Computed values

* delafossite AgAlO2 (R-3m, rhombohedral): PET-OMat-S+D3(BJ) (machine-learned potential) atomic volume 11 Å³/atom; vs lab value: AgAlO2 (P63/mmc): volume 11.09 Å³/atom (diffraction)
* GaAlB2N4 (Pm, monoclinic): GW (G₀W₀@r2SCAN) calculated Eg 5.3 eV
* CaGa6 intermetallic (P4/mmm, tetragonal): r²SCAN enthalpy of formation -0.3 eV/atom
* Cd2SnSiAs4 (I-4): GGA-PBEsol atomic volume 26 Å³/atom
* Sc2TiMnAu8 intermetallic (I4/mmm, tetragonal): AM05 calculated Eg 0.0 eV
* CaCd7O8 (calcium cadmium oxide) (P3m1, trigonal): r²SCAN atomic volume 16 Å³/atom
* rutile-type RuO2: rMS-RPBEl DOS within ~0.2 eV of EF 0.505 states/eV per atom
* HfMo3C4 (hafnium molybdenum carbide) (Cmmm, orthorhombic): GGA-PBEsol calculated Eg 0.0 eV
* Ru6Zn2Si3Ge (I4mm, tetragonal): r²SCAN enthalpy of formation -0.4 eV/atom
* Sn4S2SeTe (Cm): r²SCAN (remark: doubtful) electron effective mass m* 0.31 m_0
* VMn3Ga2C2 (vanadium manganese gallium carbide) (P3m1, trigonal): PET-OMat-S (machine-learned potential) stiffness matrix element C44 107.1 GPa, VRH Poisson's ratio 0.246, longitudinal sound speed in the polycrystalline material 6.446 km/s, S-wave velocity of the polycrystalline material 3.740 km/s, Debye characteristic temperature from elastic data 549.7 K
* Ca3Cd2Al (P4/mmm): PET-MAD-S 1.6 (machine-learned potential) atomic volume 27 Å³/atom